RhAu8 (I4/mmm) by r2SCAN+rVV10 => enthalpy of formation 0.1 eV/atom
Al₃Fe₅B₂ (P4/mbm, #127) by r2SCAN meta-GGA => bulk elastic modulus 153 GPa
Hf2SiAsTe2 (P-4m2), (001) surface by r2SCAN+D4 => work function φ 4.4 eV
Al₃LaGe₃ (R3̄, #148) by r2SCAN+rVV10 => shear modulus of elasticity 42 GPa, elastic modulus (E) 103 GPa
kagome-staircase V₂Co₃O₈ by r2SCAN meta-GGA => V/N 11 A^3/atom; vs lab value: volume = 11.07 Å³/atom (diffraction)
NdBO₃ (Pnma, #62) by r2SCAN meta-GGA => V/N 12 A^3/atom; vs lab value: volume = 11.73 Å³/atom (diffraction)
AlNbTiC (P3̄m1, #164) by r2SCAN meta-GGA => elongation of the equilibrium morphology 1.14, ECS flatness 1, relative area of the most exposed facet family in the Wulff construction 40 %, mean specific surface energy of the Wulff polyhedron 2.30 J m⁻², E_form (5 nm NP) -0.434 eV/atom, sphericity of the equilibrium crystal shape 0.93
BiPtBa (Pnma, #62) by r2SCAN+rVV10 => calculated density 10.82 g cm⁻³, energy relative to the most stable decomposition products 33 meV atom⁻¹, cohesion energy 4.47 eV/atom, DOS(E_F) 0.65 per eV per atom